First-principles data

We ran PET-OMat-S (machine-learned potential) on Hf2MnRh (P4/mmm, no. 123) (remark: without LO-TO splitting) and found that its top zone-centre optical mode is 233 cm⁻¹.
When the neutral Zr vacancy (VZr) (3-fold site) in Zr4CuN2 (P2_1/m, no. 11) (28-atom cell, from the pure elements) is calculated with GGA-PBEsol, the formation energy E_f is 3.85 eV.
We ran r2SCAN meta-GGA on the neutral Cd vacancy (VCd) (site 2 of 2) in Mg2CdZnO4 (Pm, no. 6) (32-atom cell) and found that its mean outward displacement of first-shell atoms from the defect site is 0.074 Å and its largest atomic shift in the host crystal is 0.227 Å.
We ran r²SCAN+rVV10 on the neutral O vacancy (VO) (next to 2 Al and 1 Fe) in FeAlO4 (I4_1md, no. 109) (36-atom cell, from the pure elements) (remark: not the ground state) and found that its formation energy E_f is 1.62 eV.
We ran HSE06 hybrid DFT on the neutral Si vacancy (VSi) (site 2 of 12) in SnGe3Si12 (P1, no. 1) (48-atom cell) (remark: doubtful: a hybrid seldom loses a moment, so this one has probably kept a false state from its start) and found that its theoretical ε(lowest unoccupied) − ε(highest occupied) is 0.000 eV, its net spin magnetic moment per cell is 0.024 μ_B and its largest local spin magnetic moment μ_spin is 0.046 μ_B.
We ran HSE12 on the (001) surface of Au8Sn (I4/mmm) (4.1 Å film) and found that its WF is 4.96 eV.
We ran SOGGA on the Mo2Cr(0001) surface (P-3m1, no. 164) (10.6 Å film) and found that its WF is 3.90 eV.
We ran r2SCAN meta-GGA on the MnPt3(0001) surface (P6_3/mmc, no. 194) (11.2 Å film) and found that its WF is 5.18 eV.
We ran r2SCAN meta-GGA on Mn3FeNi2 (P4/mmm, no. 123) (remark: doubtful: it relaxed to a cell whose proportions differ from the given one's by over 8%) and found that its enthalpy of formation is -0.16 eV per atom.
We ran r²SCAN+D3(BJ)-ATM+SOC on the (110) surface of K3BAs2 (C2/c) (6.3 Å film) (remark: doubtful: it includes the strain energy of another functional's geometry) and found that its surface energy σ is 0.32 J/m².
We ran r²SCAN+rVV10 on beta-InSe (P63/mmc) and found that its theoretical band gap E_g is 0.84 eV. Measurements on InSe (P63/mmc) find a band gap of 1.28 eV.
When Ta11W (Cmmm, no. 65) is calculated with GGA-PBEsol (remark: without LO-TO splitting), the top zone-centre optical mode is 175 cm⁻¹.